DFT results

monoclinic Mg₂Ge₂P₃Bi [C2]
functional: PBEsol
compression modulus: 55 GPa

CoPd7 [I4/mmm]
functional: r2SCAN
unit-cell edge length a: 3.862 Å
lattice constant c: 15.67 Å
mass per unit volume: 11.43 g/cm^3
average nearest-neighbor distance: 2.712 Å

hexagonal Ag₃Sn [P6₃/mmc]
functional: r2SCAN+rVV10
formation energy: 0.0 eV atom⁻¹
measured: Ag3Sn (Pmmn): formation enthalpy = -0.0486 eV per atom (extrapolated from measurements at 327 to 427 K, at 298 K, by electromotive force measurements)

monoclinic PbSi₃Ge₄ [Pm]
functional: r2SCAN
volume per atom: 24 Å³/atom

rhombohedral Mn₂FeMoO₆ [R3]
functional: MACE-MPA-0 (machine-learned potential)
remark: doubtful: it relaxed to a cell whose proportions differ from the given one's by over 8%
elastic modulus C44: 29.27 GPa
νH: 0.364
isotropic aggregate VP: 5.537 km s⁻¹
polycrystalline transverse sound velocity: 2.561 km s⁻¹
θD from elastic constants: 374.5 K

trigonal RuIr₂Si₂ [P3̄m1]
functional: HSE06
formation energy: -0.7 eV atom⁻¹

tetragonal Pd₄Se [P4̄2₁c]
functional: AM05
electronic density of states near the Fermi level (within about 0.2 eV): 0.458 states/eV per atom

SnSi2CGe2 [Imm2]
functional: PET-MAD-S 1.6 (machine-learned potential)
volume per atom: 19 Å³/atom